Simulation summary

Q: What does DFT (LDA) give for WO3 (space group P4/nmm) (-0.8% biaxial strain in the (001) plane) (remark: without LO-TO splitting)?
A: The highest optical phonon frequency at Γ is 1092 cm-1.

Task: estimate the DFT-PBE result for beta-cristobalite SiO2 (space group I-42d, tetragonal) (7.5 GPa) (remark: without LO-TO splitting).
Answer: highest optical phonon frequency at Γ 1037 cm-1
Experimentally, SiO2 (P42/mnm) at ambient pressure has a highest zone-centre phonon of 966.2 cm⁻¹ (Raman).